{"formula": "ScInO3", "sg": "R32", "xc": "SevenNet-l3i5 (machine-learned potential)", "lowest optical phonon at the zone centre (negative if imaginary) [cm⁻¹]": 148.7}
{"formula": "antifluorite magnesium stannide", "case": "at 6 GPa", "xc": "r2SCAN0", "calculated band gap [eV]": 1.18, "observed": "Mg2Sn (Fm-3m) at ambient pressure: band gap = 0.36 eV"}
{"formula": "fct CoPt", "xc": "EAM (force field)", "volume [Å³/atom]": 12.9, "observed": "volume = 13.34 Å³/atom (diffraction)"}
{"formula": "La2GaAlO6", "sg": "R-3", "xc": "LDA", "lattice constant a [Å]": 5.393, "lattice constant c [Å]": 13.05, "density [g/cm³]": 7.129, "mean distance to the nearest neighbour [Å]": 1.999}
{"formula": "manganese orthosilicate", "sg": "I-42m", "xc": "PET-OMat-S (machine-learned potential)", "remark": "not the ground state", "shear modulus (Hill average) [GPa]": 24.96, "Young's modulus (Hill average) [GPa]": 68.30, "elastic constant C11 [GPa]": 125.9, "elastic constant C12 [GPa]": 79.98, "elastic constant C13 [GPa]": 75.14, "elastic constant C33 [GPa]": 87.79, "observed": "Mn2SiO4 (Pnma): shear modulus = 54.6 GPa (ultrasonic resonance)"}
{"formula": "Bi2Sb2Se3Te3", "sg": "R3m", "case": "-2% biaxial strain in the (0001) plane", "xc": "PBE+D4", "volume [Å³/atom]": 29.6}
{"formula": "RbNbSe3", "sg": "Amm2", "xc": "PBE", "remark": "doubtful: it includes the strain energy of another functional's geometry", "formation energy [eV/atom]": -0.82}
{"formula": "InGaScAlO6", "sg": "R3", "xc": "r2SCAN", "remark": "doubtful: it includes the strain energy of another functional's geometry", "formation energy [eV/atom]": -2.73}
{"formula": "delafossite CuAlO2", "sg": "R-3m", "case": "+2.4% biaxial strain in the (0001) plane, other dimensions held", "xc": "PBE", "lowest optical phonon at the zone centre (negative if imaginary) [cm⁻¹]": 152.8, "mean electronic relative permittivity": 5.384, "long-wavelength refractive index (mean over directions)": 2.320, "birefringence (extraordinary less ordinary index)": -0.280, "observed": "unstrained CuAlO2 (R-3m): electronic permittivity = 5.1 (single crystal, in the basal plane, fit to refractive-index dispersion from interference fringes)"}
{"formula": "Na2PtC2", "sg": "P-3m1", "xc": "LDA", "calculated band gap [eV]": 0.23}
{"formula": "BaSr2Zr3O9", "sg": "P4/mmm", "xc": "rigid-ion Morse (force field)", "volume [Å³/atom]": 14.5}
{"formula": "PdPt2Co3O6", "sg": "C2/m", "case": "+2.4% biaxial strain in the (001) plane", "xc": "PBEsol", "longest distance from Pt to its first shell of neighbours [Å]": 1.978, "strain normal to the (001) plane [%]": -1.250}